Q: What does HSE06@PBE give for GeSiN2O in Cm, No. 8?
A: The calculated lowest direct band-gap energy E_dir is 4.928 eV.

Task: estimate the HSEsol result for an ultrathin sheet of P2Se3 (+1% uniaxial strain in its plane, at right angles to a shortest lattice vector).
Answer: E_vac − E_CBM 3.37 eV

Task: estimate the PBEsol+U+D3 result for AuAlO2 (gold aluminum oxide) in R-3m, No. 166 (remark: without LO-TO splitting).
Answer: maximum zone-center phonon frequency (no LO-TO splitting) 717 cm^-1

Q: What does PET-OMAD-S (machine-learned potential) give for WNiSi4 (tungsten nickel silicide) in R-3m, No. 166 (at 2.5 GPa)?
A: The V/N is 14.2 Å^3/atom.

Q: What does r²SCAN give for NaFeSnO4 (sodium iron tin oxide) in Pmc21, No. 26?
A: The largest local spin magnetic moment μ_spin is 4.150 μB.

Q: What does rigid-ion Morse (force field) give for rhombohedral TiBaO3 (remark: doubtful)?
A: The E − E(P63/mmc) is -29.95 meV per atom.

Q: What does PBEsol give for AsZrN2Cl in I-4m2, No. 119?
A: The density ρ is 4.693 g/cm³, the average nearest-neighbour interatomic distance is 2.121 Å, the a-axis lattice constant is 3.723 Å and the average nearest-neighbor distance at the 2-coordinate As site is 1.958 Å.

Q: What does HSE06 give for an ultrathin sheet of PbSnO2 (lead tin oxide) (+2% uniaxial strain in its plane, at right angles to a shortest lattice vector, other dimensions held)?
A: The calculated bandgap is 3.18 eV.

Task: estimate the r²SCAN result for ordered PbGe0.6Si0.4 in Cm, No. 8 (remark: doubtful: it includes the strain energy of another functional's geometry).
Answer: formation energy 0.30 eV atom⁻¹

Measurements on Na3Bi (hexagonal, P63/mmc) find a density of 3.7 g/cm³ (calculated density).
Task: estimate the PBEsol result for Na3Bi in Fm-3m.
Answer: density ρ 4.211 g/cm³, average nearest-neighbour interatomic distance 3.290 Å, a-axis lattice constant 7.597 Å and average nearest-neighbor distance at the 8-coordinate Bi site 3.290 Å

Task: estimate the PBE+D3 result for zincblende AlP (+2.25% shear strain between [110] and [001]).
Answer: hole effective mass mh* harmonically averaged over directions 0.370 m0

Q: What does PBEsol give for Ruddlesden–Popper Zr2Ba3O7?
A: The V/N is 15.9 Å^3/atom.

Q: What does PET-OMat-S (machine-learned potential) give for NiPt7GeSi7 in Pm, No. 6 (-1.2% uniaxial strain along [010])?
A: The V/N is 15.1 Å^3/atom.

Q: What does PBE give for an ultrathin sheet of WReS4 (tungsten rhenium sulfide)?
A: The electronic density of states near the Fermi level (within about 0.2 eV) is 0.537 states/eV per atom.

Task: estimate the HSE06 result for an ultrathin sheet of WSeTe.
Answer: calculated lowest direct band-gap energy E_dir 2.007 eV

Task: estimate the mBJ result for Pb2ZrSnO6 (lead zirconium tin oxide) in Cm, No. 8.
Answer: hole effective mass mh* harmonically averaged over directions 0.807 m0

In the lab, unstrained HfO2 (P21/c) shows a volume of 11.53 Å³/atom (diffraction).
Task: estimate the PBE result for rutile HfO2 (-3% biaxial strain in the (001) plane).
Answer: V/N 12.3 Å^3/atom

Q: What does HSE06@PBE give for MoSSe in P-6m2, No. 187 (+2% biaxial strain in the (0001) plane)?
A: The calculated lowest direct band-gap energy E_dir is 1.224 eV.

Task: estimate the GW (G0W0 from PBEsol) result for GeSi2 in P-3m1 (-1% biaxial strain in the (0001) plane).
Answer: calculated bandgap 0.89 eV

Task: estimate the PBE result for PtPdSi in P-62m (-1.5% biaxial strain in the (0001) plane).
Answer: a-axis lattice constant 6.364 Å, unit cell dimension c 3.745 Å, density ρ 12.50 g/cm³, average nearest-neighbour interatomic distance 2.434 Å, minimum first-shell coordination distance d_min of Pd 2.518 Å and longest Pd bond length in the first coordination shell 2.906 Å

Task: estimate the HSE03 result for a sheet of SnGeSb4Te8 (+1% uniaxial strain along a shortest lattice vector).
Answer: E_vac − E_CBM 4.31 eV

Q: What does RPBE give for Li2NbOsO6 (lithium niobium osmium oxide) in R3, No. 146?
A: The electronic density of states near the Fermi level (within about 0.2 eV) is 0.611 states/eV per atom.

Task: estimate the PBEsol result for the Co-Ag-Pd compound Co2AgPd in P2/m, No. 10 (-0.5% uniaxial strain along [001]).
Answer: electronic density of states near the Fermi level (within about 0.2 eV) 1.193 states/eV per atom, Fermi velocity averaged over the Fermi surface 2.773 10⁵ m/s, spin polarisation of the electronic states near the Fermi level -74.35 %, largest local spin magnetic moment μ_spin 1.810 μB, strain energy Es 0.236 meV per atom and σ_uniaxial (tensile > 0) -1.029 GPa

Task: estimate the LDA result for SnCdO2 in Cmc21 (remark: doubtful: the gap is so narrow that the bands may be inverted).
Answer: hole effective mass mh* harmonically averaged over directions 0.575 m0

Q: What does r²SCAN give for Cs2TlMnF6 in R-3m?
A: The largest local spin magnetic moment μ_spin is 4.490 μB.

Q: What does LDA give for FeNbTe4 (iron niobium telluride) in P2/m, No. 10 (at 3 GPa)?
A: The electronic density of states near the Fermi level (within about 0.2 eV) is 0.666 states/eV per atom, the spin polarisation of the electronic states near the Fermi level is -15.75 % and the largest local spin magnetic moment μ_spin is 0.899 μB.

Q: What does r²SCAN give for an ultrathin sheet of VS2 (vanadium sulfide) (+2% biaxial strain in its plane) (remark: without LO-TO splitting)?
A: The maximum zone-center phonon frequency (no LO-TO splitting) is 428 cm^-1.

Q: What does HSE06 give for Al2NP in P3m1?
A: The calculated bandgap is 0.24 eV.

Task: estimate the PBEsol result for the Ru-Co-Ni compound RuCo2Ni in P4/mmm, No. 123.
Answer: net magnetic moment μ 0.86 μB per atom

Q: What does PBE give for cubic perovskite CdRbF3 (remark: without LO-TO splitting)?
A: The maximum zone-center phonon frequency (no LO-TO splitting) is 375 cm^-1.

Q: What does HSE03 give for ordered Ga2.5Al0.5N2As in P3m1, No. 156 (+1.5% shear strain between [0001] and [1-100])?
A: The calculated bandgap is 0.00 eV.

Q: What does MEAM (force field) give for the Mn-Fe-Ni compound MnFe5Ni6 in P4/mmm, No. 123?
A: The bulk modulus B0 is 176 GPa.